When InGa2AlS4 [P3m1] is calculated with PBE+D3(BJ), the hole effective mass mh* harmonically averaged over directions is 0.530 m₀.
When ScPb2SbO6 [P4/mmm] is calculated with r2SCAN+rVV10, the hole effective mass mh* harmonically averaged over directions is 0.625 m₀, the G_Hill is 91.58 GPa, the VRH Young's modulus is 231.8 GPa, the stiffness matrix element C11 is 280.2 GPa and the stiffness matrix element C12 is 113.5 GPa.
We ran PBEsol on α-rhombohedral B (-2.4% (10-10) biaxial strain, out-of-plane dimension fixed) and found that its hole effective mass mh* harmonically averaged over directions is 0.267 m₀, its total energy per atom referenced to zero strain is 16.33 meV per atom and its mean in-plane stress σ∥ (positive = tensile) is -15.87 GPa. Experimentally, unstrained B (β-rhombohedral, R-3m) has a hole mass of 1.8 m_e.
When ScInGa2O6 [R3] (-1.5% equibiaxial strain in (0001)) is calculated with PBEsol (remark: doubtful), the hole effective mass mh* harmonically averaged over directions is 1.955 m₀.
We ran PBEsol on rock-salt CaS [Fm-3m] and found that its hole effective mass mh* harmonically averaged over directions is 0.486 m₀.
When InB6N7 [Fmm2] is calculated with r2SCAN+D3(BJ), the hole effective mass mh* harmonically averaged over directions is 1.179 m₀.
When Sr2HfSnO6 [Fm-3m] is calculated with PBEsol (remark: doubtful), the hole effective mass mh* harmonically averaged over directions is 1.160 m₀.
We ran LAK on CaPbTi2O6 [Pmm2] (remark: doubtful) and found that its hole effective mass mh* harmonically averaged over directions is 1.415 m₀.
We ran LDA on GaAl2P3 [P3m1] and found that its hole effective mass mh* harmonically averaged over directions is 0.280 m₀.
We ran LDA on Sr2PbSnF8 [P4mm] (on the lattice of Ba2PbSnF8) and found that its hole effective mass mh* harmonically averaged over directions is 2.598 m₀.
We ran r2SCAN on ordered WS0.5Se1.5 [P3m1] (under uniaxial strain of -1.5% in the [1-100] direction, other dimensions fixed) and found that its hole effective mass mh* harmonically averaged over directions is 0.763 m₀.
We ran r2SCAN on PbMg3S4 [R3m] (under an applied pressure of 1 GPa) (remark: doubtful) and found that its hole effective mass mh* harmonically averaged over directions is 2.270 m₀.
When a sheet of In2Ga4Se3S3 (+6% uniaxial strain along a shortest lattice vector, other dimensions held) is calculated with PBEsol (remark: doubtful), the hole effective mass mh* harmonically averaged over directions is 3.357 m₀.
When Tl2FBr [P4/mmm] is calculated with PBEsol, the hole effective mass mh* harmonically averaged over directions is 0.297 m₀, the G_Hill is 7.42 GPa, the VRH Young's modulus is 20.16 GPa, the stiffness matrix element C11 is 34.11 GPa and the stiffness matrix element C12 is 26.29 GPa.
We ran LDA on ordered ZnS0.875Se0.125 [P3m1] and found that its hole effective mass mh* harmonically averaged over directions is 0.410 m₀.
We ran PBEsol on Ba2YPaO6 [Fm-3m] (under an applied pressure of 5 GPa) (remark: doubtful) and found that its hole effective mass mh* harmonically averaged over directions is 0.949 m₀.
When KScTi2O6 [Amm2] (in the unit cell of KScZr2O6) is calculated with PBE, the hole effective mass mh* harmonically averaged over directions is 1.857 m₀.
When Ti3Si3N8 [P-6] is calculated with PBEsol, the hole effective mass mh* harmonically averaged over directions is 1.794 m₀.
We ran MS2 on a two-dimensional structure of In3GaSe3S (remark: doubtful) and found that its hole effective mass mh* harmonically averaged over directions is 6.428 m₀.
When ordered GeSe0.75Te0.25 [Pm] is calculated with SCAN, the hole effective mass mh* harmonically averaged over directions is 0.374 m₀.
We ran LDA on ordered MoSe1.5Te0.5 [Imm2] (-3% equibiaxial strain in (010)) and found that its hole effective mass mh* harmonically averaged over directions is 0.686 m₀.
We ran PBE on CrSBr [Pmmn] and found that its hole effective mass mh* harmonically averaged over directions is 0.582 m₀ and its maximum atom-resolved spin moment is 3.236 μB. Experimentally, CrSBr (Pmmn) has an ordered moment of 3.09 μB (orthorhombic FeOCl-type, for Cr, 1.8 K, neutron powder diffraction).
We ran PBE on LiCaLaHf3O9 [P3m1] and found that its hole effective mass mh* harmonically averaged over directions is 1.642 m₀.
When WMoSe2Te2 [P3m1] (+2.25% biaxial strain in the (0001) plane, other dimensions held) is calculated with r2SCAN, the hole effective mass mh* harmonically averaged over directions is 0.857 m₀.
When niningerite (MgS) is calculated with r2SCAN, the hole effective mass mh* harmonically averaged over directions is 0.520 m₀.
When Mg2SnSiN4 [I-4] ([001] axis strained uniaxially by +1.6%) is calculated with PBE, the hole effective mass mh* harmonically averaged over directions is 1.165 m₀, the total energy per atom referenced to zero strain is 0.916 meV per atom and the uniaxial stress (+ tensile, − compressive) is 1.510 GPa.
When Hf2ZrGeO8 [P2/m] (-1% equibiaxial strain in (001)) is calculated with PBEsol, the hole effective mass mh* harmonically averaged over directions is 1.935 m₀, the total energy per atom referenced to zero strain is 2.341 meV per atom and the mean in-plane stress σ∥ (positive = tensile) is -2.991 GPa.
When 4H-SiC [P63mc] (-1.2% biaxial strain in the (0001) plane) is calculated with PBEsol, the hole effective mass mh* harmonically averaged over directions is 0.729 m₀, the total energy per atom referenced to zero strain is 5.216 meV per atom and the mean in-plane stress σ∥ (positive = tensile) is -7.150 GPa. Experimentally, unstrained SiC (4H, P63mc) has a hole mass of 1 m_e (300 K).
We ran revPBE on a two-dimensional structure of ordered W0.5Mo0.5Se2 (uniaxial ε = +2.25% along the shortest lattice translation) and found that its hole effective mass mh* harmonically averaged over directions is 0.518 m₀.
When AlCl3 [C2/m] (under an applied pressure of 4 GPa) is calculated with PBE+D3, the hole effective mass mh* harmonically averaged over directions is 1.296 m₀.
We ran PW91 on CaB2PtO6 [R-3] (+0.5% equibiaxial strain in (10-10)) (remark: doubtful) and found that its hole effective mass mh* harmonically averaged over directions is 2.328 m₀.
We ran PBE on AgAlSSe [Cc] (-0.75% equibiaxial strain in (010)) and found that its hole effective mass mh* harmonically averaged over directions is 0.508 m₀, its total energy per atom referenced to zero strain is 0.759 meV per atom and its mean in-plane stress σ∥ (positive = tensile) is -0.659 GPa.